Calculated properties

- tetragonal MoW6Al (P4/mmm, #123): EAM (force field) mean atomic volume 16.2 Å³/atom
- orthorhombic BaPb6 (Cmcm, #63): PBEsol mean atomic volume 35.9 Å³/atom
- elemental silver (Ag), (111) in-plane biaxial strain of +1.5%: r2SCAN (remark: doubtful: the k-mesh, or the interpolation on it, may be too coarse) mean atomic volume 17.6 Å³/atom [observed: unstrained Ag (Fm-3m): volume = 16.87 Å³/atom (diffraction)]
- trigonal Pd2AuCuSn4 (P-3m1, #164): MACE-MPA-0 (machine-learned potential) mean atomic volume 21.1 Å³/atom